Compound & Space group & Case & Functional & Remark & Result & lab value \\
\hline
monoclinic NiP₂ & C2/c & -0.8% (100) biaxial strain & MACE-MPA-0+D3(BJ) (machine-learned potential) & without LO-TO splitting & maximum zone-center phonon frequency (no LO-TO splitting) 420 cm⁻¹ & - \\
ordered ZnSi₀.₅Ge₀.₅N₂ & Pc & +2% biaxial strain in (001), no Poisson relaxation & DFT-PBEsol & - & theoretical Eg (direct) 2.458 eV & - \\
CdZnSeTe & P3m1 & +0.75% biaxial strain in the (11-20) plane & Stillinger-Weber (force field) & - & ΔE vs. the undeformed cell 0.954 meV atom⁻¹; mean in-plane normal stress in the tension-positive convention 0.734 GPa & - \\
MnPBr & Pca2₁ & spin-unpolarized & DFT-PBE & doubtful & density of states within about 0.4 eV of the Fermi energy 1.244 states/eV per atom & - \\
ordered Sr₀.₅Ca₀.₅CO₃ & Pmc2₁ & - & DFT-r2SCAN & - & volume per atom 12.4 Å^3/atom & volume 12.24 Å³/atom (diffraction) \\
CrO & P4₂/mmc & - & CHGNet 0.3.0 (machine-learned potential) & - & volume per atom 12.7 Å^3/atom & - \\
IrPt & Pm-3m & - & DFT-PBEsol & - & E_f 0.42 eV atom⁻¹ & - \\
TiW₂B₆ & R3̄m & with the lattice vectors of TiMn₂B₆ & DFT-PBE & - & density of states within about 0.2 eV of the Fermi energy 0.390 states/eV per atom & - \\
ordered Ge₁.₅Si₁.₅N₄ & R3 & -0.8% (0001) biaxial strain & DFT (LDA) & - & effective mass of electrons 0.42 m_e & - \\
Ba4HfO6 & R-3c & +1% biaxial strain in the (0001) plane & DFT-PBE & - & ΔE vs. the undeformed cell 1.598 meV atom⁻¹; mean in-plane normal stress in the tension-positive convention 1.492 GPa & - \\
HfZrO4 & P-4m2 & +2.4% biaxial strain in the (001) plane & DFT-PBE & - & cell length a 3.698 Å; length of lattice vector c 5.217 Å; crystallographic density Dx 7.765 g/cm³; average nearest-neighbor distance ⟨dNN⟩ 2.099 Å; shortest Zr nearest-neighbour distance 2.102 Å; longest Zr bond length in the first coordination shell 2.102 Å & - \\
ordered Hf₀.₅Ti₀.₅O₂ & I4̄m2 & +2.4% (001) biaxial strain & DFT (LDA) & doubtful & lowest optical-branch frequency at the BZ center (negative for an imaginary mode) -170.8 cm⁻¹ & - \\
MgCoO₂ & Cm & +1% (100) biaxial strain & MACE-MPA-0 (machine-learned potential) & - & ΔE vs. the undeformed cell 1.433 meV atom⁻¹; mean in-plane normal stress in the tension-positive convention 1.860 GPa & - \\
SnSe2 & Ibam & +1.5% uniaxial strain along [100] & PBEsol+D3 & - & theoretical energy gap 1.24 eV & unstrained SnSe2 (P-3m1): band gap 1.23 eV (piezoreflectance and absorption) \\
ordered Hf₀.₂₅Ti₀.₇₅O₂ & P2 & - & SCAN & - & theoretical Eg (direct) 3.151 eV & - \\
Y₂TaAsO₈ & Cm & - & DFT-PBE & - & theoretical energy gap 2.57 eV & - \\
YScSb4 & Amm2 & at 1.5 GPa & DFT-PBE & - & cell length a 4.394 Å; cell parameter along the b axis 4.281 Å; length of lattice vector c 16.23 Å; crystallographic density Dx 6.755 g/cm³; average nearest-neighbor distance ⟨dNN⟩ 3.102 Å; shortest Sb nearest-neighbour distance 3.067 Å & - \\
alpha-cristobalite-type CO₂ & - & at 9 gigapascals & GW (G0W0@PBE) & - & theoretical energy gap 9.71 eV & - \\
TaVC₂ & P6̄ & - & DFT-r2SCAN & - & crystallographic density Dx 9.886 g/cm³; average nearest-neighbor distance ⟨dNN⟩ 2.075 Å; cell length a 5.060 Å; length of lattice vector c 5.817 Å; mean distance between the vanadium site and the 6 closest atoms 2.077 Å & - \\
ordered CoGe₀.₅Si₂.₅Pd & P4mm & - & DFT-r2SCAN & - & E_f -0.03 eV atom⁻¹ & - \\
cubic Ba2BiTaO6 & Fm-3m & - & DFT-PBEsol & doubtful: it includes the strain energy of another functional's geometry & relative energy E_rel (reference: C2/m structure) 22.85 meV atom⁻¹ & - \\
MnCoFe₆ & Pmm2 & at 12 gigapascals & DFT-PBE & - & volume per atom 9.8 Å^3/atom & - \\
ordered Al₀.₅In₀.₅N & Cm & - & vdW-DF2 & - & effective mass of electrons 0.19 m_e & - \\
RuCu3 & Pmmm & - & DFT (LDA) & - & density of states within about 0.2 eV of the Fermi energy 0.643 states/eV per atom; avg. Fermi velocity vF 4.304 10⁵ m/s & - \\